| compound | symmetry | system | experiment | theory | remark | result |
|---|---|---|---|---|---|---|
| monoclinic TaCrMg2N4 | P2/m | -0.75% axial strain in the [100] direction | - | r2SCAN | - | volume per atom 10 Å³/atom |
| Ag7Cu | C2/m | - | - | vdW-DF3-opt2 | doubtful: it includes the strain energy of another functional's geometry | heat of formation 0.0 eV atom⁻¹ |
| Bi2Se3 | R-3m | at 2 GPa | Bi2Se3 (rhombohedral, R-3m) at ambient pressure: band gap 0.3 eV (single crystal) | r2SCAN | - | calculated band gap E_g 0.0 eV |
| orthorhombic Bi3Pd4Fr8Sb | Imm2 | - | - | EV93 | - | calculated band gap E_g 0.0 eV |
| monoclinic InCo2 | C2/m | - | - | PBEsol | - | ρ 9.457 g/cm^3; mean nearest-neighbor separation 2.508 angstrom; unit-cell edge length a 9.633 angstrom; b-axis length 2.781 angstrom; cell parameter along the c axis 6.525 angstrom; β angle of the conventional unit cell 110.8 degrees |
| orthorhombic ZnCs2S2 | Ibam | - | - | r2SCAN | - | volume per atom 32 Å³/atom |
| rhombohedral GaNiMg2O6 | R3 | +1% biaxial strain parallel to (0001), zero out-of-plane strain | - | r2SCAN | - | N(E) within ~0.2 eV of E_F 0.496 states/eV per atom; spin polarisation of the electronic states near the Fermi level -96.70 %; maximum local spin moment 0.173 μB; energy difference ΔE with respect to the unstrained lattice 2.414 meV/atom; average in-plane stress (tensile positive) 4.437 GPa |
| GaAl4As2Sb3 | I-4m2 | - | - | PBEsol | - | lowest zone-center optical phonon frequency (negative if imaginary) 49.08 cm-1 |
| Hf2MoSiC4 | P3m1 | - | - | HSE06 | - | N(E) within ~0.2 eV of E_F 0.212 states/eV per atom |
| monoclinic ordered Y2CoIn0.5Ga1.5 | Cm | +1.5% axial strain in the [010] direction | - | PBEsol | - | N(E) within ~0.2 eV of E_F 0.773 states/eV per atom; energy difference ΔE with respect to the unstrained lattice 0.497 meV/atom; uniaxial tensile stress (negative in compression) 0.364 GPa |
| rhombohedral Pt2VS6 | R-3 | non-spin-polarized | - | r2SCAN+rVV10 | - | unit-cell edge length a 6.018 angstrom; cell parameter along the c axis 16.05 angstrom; ρ 6.269 g/cm^3; mean nearest-neighbor separation 2.378 angstrom |
| rhombohedral CoRu2W | R-3m | lattice parameters set to WMo2Co values | - | r2SCAN | - | N(E) within ~0.2 eV of E_F 0.921 states/eV per atom; average v_F 4.117 10⁵ m/s; spin polarisation of the electronic states near the Fermi level -30.57 %; maximum local spin moment 2.106 μB |
| monoclinic CuNpSe2 | P21/c | - | - | OFR2 | - | calculated band gap E_g 0.0 eV |
| monoclinic Y2Si2Se7 | C2/m | - | - | LDA | doubtful: it includes the strain energy of another functional's geometry | heat of formation -0.9 eV atom⁻¹ |
| cubic CdZnAgPd | F-43m | - | - | HSE06 | - | N(E) within ~0.2 eV of E_F 0.270 states/eV per atom; average v_F 13.82 10⁵ m/s; G_Hill 18.26 GPa; modulus of elasticity (Hill average) 51.78 GPa; elastic constant C11 110.3 GPa; elastic constant C12 102.7 GPa |
| trigonal Al5InAs3P3 | P3m1 | - | - | GFN1-xTB (tight binding) | - | volume per atom 22 Å³/atom |
| triclinic C12H12N2Te2 | P-1 | under 3 GPa pressure | - | rVV10 | doubtful: the cell isn't fully relaxed | electron effective mass m* 0.74 m0 |
| monoclinic VNbHf2O8F2 | Cm | under 4 GPa pressure | - | PBEsol | doubtful | electron effective mass m* 2.21 m0 |
| rhombohedral Sb2Ga3P4As | R3m | - | - | r2SCAN | - | volume per atom 24 Å³/atom |
| cubic Cd3SbBr3 | Pm-3m | - | - | PBEsol | - | N(E) within ~0.2 eV of E_F 0.173 states/eV per atom |
| tetragonal Ru4MoGe3 | I4/mmm | - | - | GAM | doubtful | spin polarisation of the electronic states near the Fermi level 60.93 % |
| orthorhombic CoFeCrYC | Pmmm | -4.5% biaxial strain parallel to (001), zero out-of-plane strain | - | LDA | - | net spin moment 0.0 μB/atom |
| AuAg2In4 | C2/m | - | - | r2SCAN | - | calculated band gap E_g 0.0 eV |
| trigonal ordered Hf0.5Zr0.5Sb0.5As0.5 | P-3m1 | - | - | PET-OMat-S (machine-learned potential) | - | bulk modulus B_0 109 GPa |
| tetragonal In2Rh4HfSi | P4/mmm | - | - | MACE-MPA-0 (machine-learned potential) | - | lowest zone-center optical phonon frequency (negative if imaginary) 70.92 cm-1 |
| rhombohedral NiFe3Si4 | R3 | under 2.5 GPa pressure | - | PBEsol | - | net spin moment 0.2 μB/atom |
| orthorhombic CdPb3Se4 | Amm2 | - | - | r2SCAN | - | median photon energy of the optical transitions 3.121 eV |
| Lu2S3 | Pnma | +1% uniaxial strain along [001] | - | PET-OMat-S (machine-learned potential) | - | volume per atom 20 Å³/atom |
| Mg3Ga2O6 | R3m | - | - | HSE06 | - | bulk modulus B_0 161 GPa |
| tetragonal Pb2CaS3 | I4/mmm | - | - | PBEsol | - | calculated minimum vertical band gap 0.940 eV |
| I-Cu2WS4 | I-42m | - | band gap 2.1 eV (powder, diffuse reflectance) | HSE12 | - | calculated band gap E_g 2.6 eV |
| orthorhombic Au2Ta | Immm | - | - | PET-OMat-S (machine-learned potential) | - | lowest zone-center optical phonon frequency (negative if imaginary) 82.93 cm-1 |